Simulation summary

Q: What does PBEsol give for SnGe2N4 (P21/m) ((100) in-plane biaxial strain of -0.5%)?
A: The strain energy is 0.595 meV/atom and the average in-plane stress (tensile positive) is -1.273 GPa.

Task: estimate the PBE result for In5P2As2Sb (Imm2) (+3% (001) biaxial strain, out-of-plane dimension fixed).
Answer: strain energy 16.75 meV/atom and average in-plane stress (tensile positive) 2.849 GPa

Task: estimate the r2SCAN0 result for LiBa2LaTi4O12 (I4/mmm).
Answer: computed minimum direct energy gap 4.526 eV

Q: What does vdW-DF-cx give for SiC (P-6m2)?
A: The ΔEf is 0.4 eV/atom.
Measurements on SiC (phase not stated) find a formation enthalpy of -15 kcal/mol (298 K).

Task: estimate the PBEsol result for SnS2 (Fd-3m).
Answer: bulk modulus 41 GPa
In experiments on SnS2 (berndtite, P-3m1), the bulk modulus is 29 GPa (single crystal, isothermal, linear P-V fit to 5 GPa, static compression).

Task: estimate the MS2 result for Pb2TiSnO6 (Amm2) (+4.5% shear strain between [001] and [010]).
Answer: computed minimum direct energy gap 2.164 eV

Task: estimate the PBE result for Na2Ga2S3Se (Pm).
Answer: density of states within about 0.2 eV of the Fermi energy 0.119 states/eV per atom

Q: What does LDA (VWN) give for CoPd2Ni (P4/mmm)?
A: The density of states within about 0.2 eV of the Fermi energy is 1.583 states/eV per atom, the spin polarization near the Fermi level is -79.91 % and the maximum local spin moment is 1.948 μB.

Task: estimate the PBE+rVV10L result for trigonal Te (under 3 GPa pressure).
Answer: computed Eg 0.0 eV
In the lab, Te (P3221) at ambient pressure shows a band gap of 0.33 eV.

Q: What does WC give for BeO (F-43m)?
A: The volume is 7 Å^3/atom.
Experiment gives BeO (P63mc) a volume of 6.90 Å³/atom (diffraction).

Q: What does PET-OMat-S (machine-learned potential) give for rutile NbO2 (under 3 GPa pressure)?
A: The volume is 12 Å^3/atom.
Experimentally, NbO2 (I41/a) at ambient pressure has a volume of 11.69 Å³/atom (diffraction).

Task: estimate the r²SCAN result for Cu3Al (Pmmn) (-3% biaxial strain in the (001) plane, other dimensions held).
Answer: computed Eg 0.0 eV

Task: estimate the HSE06@PBE result for an ultrathin sheet of MoSe2 (under an in-plane biaxial strain of +2.25%).
Answer: E_vac − E_VBM 5.5 eV

Q: What does PBEsol give for PtCuAl4 (P4/mmm)?
A: The volume is 17 Å^3/atom.

Task: estimate the rVV10 result for TiMo3S8 (P-6m2).
Answer: lowest zone-center optical phonon frequency (negative if imaginary) 18.70 cm^-1

Task: estimate the PBEsol result for Hf2PbSiO8 (I-4m2) (remark: doubtful).
Answer: harmonic mean of the directional hole effective masses 1.493 m₀

Task: estimate the PBE result for Zn6S5Se (P3m1).
Answer: computed minimum direct energy gap 1.486 eV

Q: What does PBE give for ZrHfCN (Cm) (+3% biaxial strain in the (010) plane)?
A: The volume is 13 Å^3/atom.

Task: estimate the r²SCAN result for Sr2TiVO6 (P4/mmm) (sheared by +1.5% between the [100] and [001] axes).
Answer: ⟨dNN⟩ 2.091 Å, shortest Sr–X distance (X in the first shell) 2.719 Å and longest Sr bond length in the first coordination shell 2.773 Å

Q: What does LDA give for Ti3Al (P63/mmc)?
A: The ΔEf is -0.3 eV/atom.
When Ti3Al (P63/mmc) is measured, the formation enthalpy is -100.4 kJ/mol (300 K).

Q: What does PBE give for Sr2ZrRuO6 (C2/m) (+0.75% uniaxial deformation along [100])?
A: The volume is 13 Å^3/atom.

Q: What does TASK give for Re2Se4Cl5 (P1)?
A: The computed Eg is 0.9 eV.

Task: estimate the PBE result for beta-NaS (P63/mmc) (+0.5% uniaxial strain along [0001]) (remark: doubtful).
Answer: ε∞ (isotropic average) 4.055 and directionally averaged long-wavelength refractive index 2.014

Q: What does PET-OMat-S+D3(BJ) (machine-learned potential) give for zinc-blende CdS (F-43m)?
A: The longitudinal wave speed cL in a polycrystal is 4.112 km/s, the S-wave velocity of the polycrystalline material is 1.900 km/s and the Debye temperature derived from elastic moduli is 217.4 K.
In experiments on CdS (P63mc), the longitudinal speed of sound is 4.5 km/s (300 K). In experiments on CdS (hexagonal, class 6mm, P63mc), the transverse speed of sound is 1800 m/s (piezoelectrically stiffened shear mode v4D). In experiments on CdS (wurtzite, P63mc), the Debye temperature is 219 K (0 K).